| crystal | symmetry | case | expt. | theory | remark | result |
|---|---|---|---|---|---|---|
| Al4GeO8 | C2/m, No. 12 | (001) surface, 22.8 Å film | - | HSE06@PBE | - | IP 7.89 eV |
| CsCl-type ruthenium monosilicide | Pm-3m, No. 221 | Ge(Si), 1 in 16 | - | DFT-r2SCAN | - | electronic DOS in a window of about ±0.4 eV centered on the Fermi energy 0.131 states/eV per atom |
| Sc2Ga5InN8 | P-42m, No. 111 | N(i)⁰, 32-atom cell | - | DFT-PBEsol | - | total magnetic moment per cell 1 μ_B; maximum local spin moment 0.189 μ_B |
| NiPtFe | P3m1, No. 156 | (11-20) surface, 6.6 Å film | - | DFT-PBEsol | - | surface energy σ 2.33 J/m² |
| IrRu | P-6m2, No. 187 | Fe(Ru), 12.5% Fe | - | vdW-DF2 | - | electronic DOS in a window of about ±0.4 eV centered on the Fermi energy 0.969 states/eV per atom; spin polarisation of the electronic states near the Fermi level 4.20 %; total magnetic moment per cell 2.595 μ_B; maximum local spin moment 2.495 μ_B |
| CuBiSeO | P4/nmm, No. 129 | (100) surface, 7.9 Å film | - | RPBE | doubtful: it includes the strain energy of another functional's geometry | surface energy σ 0.21 J/m² |
| BiSbTe3 | P2/m | sheet, 2 layers | - | PBE+D3(BJ) | - | IP 4.80 eV |
| Al5Zn2 | C2/m, No. 12 | V(Al)⁰ (next to 10 Al and 2 Zn), 35-atom cell, Zn-rich | - | MACE-MPA-0 (machine-learned potential) | - | formation energy 0.55 eV |
| C | R-3m | sheet, 1 layer | C (graphene): band gap = 0.5 eV (monolayer, film, epitaxial layer periodically bonded to SiC substrate, grown at 1360 C; not free-standing graphene, angle-resolved photoemission) | non-SCC DFTB+LJ (tight binding) | - | calculated energy band gap 0.00 eV |
| Al5Cu4Fe | P4/mmm, No. 123 | - | - | PET-OMat-S (machine-learned potential) | - | lowest q = 0 optical phonon frequency ν_opt (minus sign if imaginary) 74.33 cm⁻¹ |
| MoZrHf2C4 | C2/m, No. 12 | (010) surface, 8.1 Å film | - | PET-OMat-S (machine-learned potential) | - | surface energy σ 2.79 J/m² |
| magnesium telluride (MgTe) | - | (11-20) film, about 9 Å thick | - | DFT-PBEsol | - | conduction band minimum below the vacuum level 3.27 eV |
| hcp nickel | - | - | Ni (Fm-3m): ordered moment = 0.62 μB (for Ni, neutron scattering) | WC | - | electronic DOS in a window of about ±0.2 eV centered on the Fermi energy 1.979 states/eV per atom; spin polarisation of the electronic states near the Fermi level -82.76 %; maximum local spin moment 0.643 μ_B |
| ordered InP0.8As0.2 | Cm, No. 8 | Ge(P) (site 3 of 4), 1 in 12 | - | rSCAN | - | calculated maximum bandgap in the neighbourhood of the Fermi energy 0.451 eV; calculated energy separation between the highest filled and lowest empty states 0.000 eV |
| ReMoS3Se | Pm, No. 6 | sheet, 3 layers | - | DFT (LDA) | - | calculated energy band gap 0.00 eV |
| KO3Br | R3m, No. 160 | (11-20) surface, 11.8 Å film | - | DFT-HSE06 | - | calculated E_g^dir 5.614 eV |
| Cd2BeMg2Te5 | R3m, No. 160 | (11-20) surface, 6.8 Å film | - | DFT-PBE | - | mean nearest-neighbour (NN) spacing 2.681 Å; geometric slab thickness excluding atomic radii 5.120 Å; shortest interatomic distance d_min 2.387 Å |
| Cd3Zn2S4Te | I-4m2, No. 119 | V(Zn)⁰, 30-atom cell | - | DFT-PBEsol | - | average outward displacement of the defect's nearest neighbors 0.028 Å; maximum change in position of a host atom 0.271 Å |
| SnZrS4 | Imma, No. 74 | (110) surface, 10.2 Å film | - | DFT-PBEsol | - | calculated energy band gap 1.16 eV |
| NbHfSe4 | P2/m, No. 10 | sheet, 1 layer | - | PBE+D3(BJ) | - | vacuum work function 4.97 eV |
| CSi3 | P3m1 | P substituting for C (site 1 of 2), 1 in 8 | - | DFT-r2SCAN | - | substitutional energy -0.24 eV |
| β′-AgZn | Pm-3m, No. 221 | V(Ag)⁰, 32-atom cell | - | DFT-PBE | - | electronic DOS in a window of about ±0.4 eV centered on the Fermi energy 0.266 states/eV per atom |
| AgLi | R-3m, No. 166 | (10-10) surface, 5.1 Å film | - | DFT-PBE | - | mean nearest-neighbour (NN) spacing 2.716 Å; geometric slab thickness excluding atomic radii 4.782 Å; shortest interatomic distance d_min 2.580 Å |
| corundum V2O3 | R-3c | (0001) surface, 7.1 Å film | V2O3 (R-3c): work function = 4.9 eV (average for clean surface) | DFT-PBEsol | doubtful | vacuum work function 3.51 eV |